First-principles data

crystal, symmetry, system, theory, result, expt.
MgCdZnHgTe4, Pmm2, -1% uniaxial strain along [010], HSE06 hybrid DFT, calculated min. direct gap 1.446 eV, -
Mg4SSe2Te, "Pmm2, No. 25", under 2 GPa, DFT-LDA, calculated min. direct gap 1.870 eV, -
BaLuAgS3, "Cmcm, No. 63", +1% (001) biaxial strain, HSE06 hybrid DFT, calculated min. direct gap 2.816 eV, -
Hf3ZrS8, "R-3m, No. 166", +2.4% uniaxial strain parallel to [1-100], SCAN0, calculated min. direct gap 2.727 eV, -
C18H18Cl2N2O2, P-1, -, r²SCAN+D3(BJ), calculated min. direct gap 3.135 eV, -
Li4Sr4As3P, "Pm, No. 6", under 2 GPa, HSE06 hybrid DFT, calculated min. direct gap 1.676 eV; hole eff. mass (directional harmonic avg.) 0.325 mₑ, -
kesterite CdCu2GeSe4, I-4, on the lattice of MgCu2GeSe4, HSE06 hybrid DFT, calculated min. direct gap 1.134 eV; 50th-percentile optical transition energy 5.396 eV, unstrained CdCu2GeSe4 (I-42m): band gap 1.29 eV (300 K)
MgB4, "Pnma, No. 62", -, r2SCAN meta-GGA, calculated min. direct gap 0.855 eV, -